Simulation summary

r2SCAN gives Zr2Ta2C3 in C2/m, monoclinic a mean distance from the Zr site to its 4 nearest neighbours of 2.304 Å. SevenNet-0 (machine-learned potential) predicts that TiMn2Ga in Fm-3m, cubic (in the TiRu2Ga lattice) has a shear modulus (Hill average) of 21.20 GPa, a Young's modulus (Hill average) of 58.47 GPa, an elastic constant C11 of 90.93 GPa, an elastic constant C12 of 75.18 GPa, an elastic constant C44 of 40.08 GPa and a Poisson's ratio (Hill average) of 0.379. r2SCAN+rVV10 gives 2H-tungsten(IV) telluride in P6_3/mmc, hexagonal a lattice constant a of 3.545 Å, a lattice constant c of 14.24 Å, a density of 9.405 g/cm³, a mean distance to the nearest neighbour of 2.726 Å, a shortest distance from Te to its first shell of neighbours of 2.726 Å and a longest distance from Te to its first shell of neighbours of 2.726 Å. Experiment gives WTe2 (orthorhombic, Pmn21) a density of 9.49 g/cm³. SevenNet-0 (machine-learned potential) predicts that Pb2ZnSnS4 in Pmm2, orthorhombic has a volume of 24.4 Å³/atom. PET-OMat-S (machine-learned potential) gives Na2InAlSe4 in I-4 a bulk modulus of 27 GPa. CAM-B3LYP predicts that Y2Zr2S7 in Fd-3m has a computed band gap of 4.44 eV. r2SCAN gives Ge3SeTe2 in P3m1, trigonal a mean electron effective mass of 0.21 m_e. HSE03 predicts that niobium monoarsenide in I4_1md, tetragonal (applied [100]–[001] shear of +0.75%) has a computed band gap of 0.00 eV. Measurements on unstrained NbAs (I41md) find a band gap of 0 eV (metallic, no gap). HSE06 gives LaAlSiO in P6_3mc, hexagonal (under 7.5 GPa pressure) a computed band gap of 0.96 eV. B1WC gives Ba3Mg2Cu2Bi4 in P-3m1, trigonal (biaxially strained by +1% in the (0001) plane) (remark: doubtful: the run may have ended in a false, metastable or unconverged electronic or spin state) a computed band gap of 0.25 eV. PBEsol predicts that ZrZnPbAl in Pmmm, orthorhombic (remark: without LO-TO splitting) has a highest zone-center phonon frequency of 282 cm-1. vdW-DF-cx gives Ca2LaPt2PdGa3 in Amm2, orthorhombic a density of states within about 0.2 eV of the Fermi level of 0.506 states/eV per atom.